DFT results

## rhombohedral Al<sub>3</sub>Ag<sub>3</sub>Co (11-20) in R3m, #160, 4.3 Å thin film
GGA-PBEsol results
largest local magnetic moment (spin contribution): 1.525 μB

## trigonal Bi<sub>2</sub>SSeCl<sub>2</sub> in P3m1, #156, antimony incorporated on the bismuth sublattice (SbBi) (next to 3 Cl and 3 Se), 1 out of 8
HSE06+D3 results
theoretical width of the largest electronic gap close to E<sub>F</sub>: 2.005 eV
theoretical E<sub>gap</sub> (HOMO-LUMO): 2.005 eV

## hexagonal BaLiP in P-6m2, #187, neutral phosphorus vacancy defect (VP), pure-element reservoirs, 54-atom supercell
r²SCAN results
defect formation energy: 4.04 eV

## orthorhombic Ga<sub>2</sub>Co<sub>3</sub>Mn (010) in Cmmm, #65, 17.8 Å thin film
GGA-PBEsol results
workfunction: 4.87 eV

## hexagonal Mn<sub>3</sub>Sc<sub>2</sub>Ge (10-10) in P6<sub>3</sub>/mmc, #194, 8.5 Å thin film
r²SCAN results
remark: doubtful: it includes the strain energy of another functional's geometry
surface energy per unit area: 1.66 J/m^2

## monoclinic CdPb<sub>2</sub>O<sub>2</sub>I<sub>2</sub> in C2/m, #12, 2D sheet, 1L nanosheet
HISS results
theoretical min. direct gap: 3.780 eV

## orthorhombic In<sub>3</sub>Au (001) in Pmmn, #59, 18.1 Å thin film
r2SCAN+D3(BJ)-ATM+SOC results
remark: doubtful: it includes the strain energy of another functional's geometry
surface energy per unit area: 0.59 J/m^2

## orthorhombic HfSrO<sub>3</sub> in Pnma, #62, selenium incorporated on the oxygen sublattice (SeO) (site 1 of 2), 1 out of 24
r2SCAN+SOC results
theoretical width of the largest electronic gap close to E<sub>F</sub>: 3.930 eV
theoretical E<sub>gap</sub> (HOMO-LUMO): 3.930 eV
experiment: HfSrO3 (Pnma): band gap 6.1 eV (film, spectroscopic ellipsometry)

## orthorhombic Ta<sub>3</sub>B<sub>4</sub> in Immm, #71
DFT-LDA results
D(E) averaged from about 0.4 eV below to about 0.4 eV above E<sub>F</sub>: 0.264 states/eV per atom

## orthorhombic PdPt<sub>3</sub>Y<sub>2</sub>Ge<sub>4</sub> in C222, #21, silver incorporated on the platinum sublattice (AgPt) (4-fold site), 1 out of 9
r²SCAN results
lattice parameter a: 6.036 angstrom
lattice constant b: 6.027 angstrom
c-axis length: 10.18 angstrom
⟨d<sub>NN</sub>⟩ (dopant site, 4-fold coordination): 2.605 angstrom
lattice volume change on a per-atom basis: 0.582 %

## β-InSe in P63/mmc, Cd substituting for In, 1 in 16
TASK results
remark: doubtful: the moment doesn't fit the electron count, so bands are partly filled on this k-mesh
total magnetic moment per cell: 0.556 μB
largest local magnetic moment (spin contribution): 0.038 μB

## Fe3Co4NiB4 in Cmm2
r²SCAN results
lattice parameter a: 4.141 angstrom
lattice constant b: 7.208 angstrom
c-axis length: 7.065 angstrom

## rhombohedral GeAs<sub>2</sub>Te<sub>4</sub> in R-3m, #166, sulfur incorporated on the germanium sublattice (SGe), 1 out of 4
DFT-LDA results
remark: doubtful: it includes the strain energy of another functional's geometry
energy of substitution: 0.75 eV

## V2Mo, (110) film, about 11 Å thick
HSE12s results
D(E) averaged from about 0.2 eV below to about 0.2 eV above E<sub>F</sub>: 0.833 states/eV per atom

## stannite SnFeCu<sub>2</sub>S<sub>4</sub>, zinc incorporated on the copper sublattice (ZnCu), 1 out of 8
GGA-PBEsol results
remark: not the ground state; doubtful: the moment doesn't fit the electron count, so bands are partly filled on this k-mesh
D(E) averaged from about 0.4 eV below to about 0.4 eV above E<sub>F</sub>: 0.395 states/eV per atom
spin polarisation near the Fermi level: -49.96 %
total magnetic moment per cell: 14.51 μB
largest local magnetic moment (spin contribution): 2.874 μB

## trigonal IrBaSbO<sub>6</sub> (11-20) in P312, #149, 8.0 Å thin film
HSE results
remark: doubtful: the gap is so narrow that the bands may be crossed or inverted
theoretical band gap E<sub>g</sub>: 0.14 eV

## CoPS in Pmn21, (010) surface, 4.4 Å film
r²SCAN results
theoretical band gap E<sub>g</sub>: 0.00 eV
experiment: bulk CoPS (pyrite-type derivative, tetragonal): band gap 0.4 eV (298 K)

## rhombohedral MgBa<sub>2</sub>B<sub>2</sub>O<sub>6</sub> in R-3m, #166, cadmium incorporated on the boron sublattice (CdB), 1 out of 8
r2SCAN+D3(BJ)-ATM results
total magnetic moment per cell: 1 μB
largest local magnetic moment (spin contribution): 0.209 μB

## tetragonal Co<sub>2</sub>IrHf<sub>2</sub> (101) in P4/mbm, #127, 9.1 Å thin film
GGA-PBEsol results
surface energy per unit area: 2.35 J/m^2

## tetragonal Co<sub>8</sub>Mo in I4/mmm, #139
r²SCAN results
D(E) averaged from about 0.4 eV below to about 0.4 eV above E<sub>F</sub>: 1.000 states/eV per atom
spin polarisation near the Fermi level: -28.19 %
largest local magnetic moment (spin contribution): 1.801 μB

## Zr5Mo in P4/mmm, (101) surface, 9.5 Å film
SOGGA results
D(E) averaged from about 0.2 eV below to about 0.2 eV above E<sub>F</sub>: 1.536 states/eV per atom

## Ta2WMoS8 in P-6m2, Sb substituting for W, 1 in 4
r2SCAN+D3(BJ) results
lattice parameter a: 3.288 angstrom
c-axis length: 24.45 angstrom
⟨d<sub>NN</sub>⟩ (dopant site, 6-fold coordination): 2.545 angstrom
lattice volume change on a per-atom basis: 2.115 %

## orthorhombic V<sub>3</sub>SiC in Pnma, #62, neutral silicon vacancy defect (Va<sub>Si</sub>), periodic cell with 40 atoms
DFT-LDA results
D(E) averaged from about 0.4 eV below to about 0.4 eV above E<sub>F</sub>: 0.686 states/eV per atom

## cubic In<sub>2</sub>AuPd in Fm-3m, #225
r2SCAN+rVV10 results
cell volume per atom: 18.3 Å^3/atom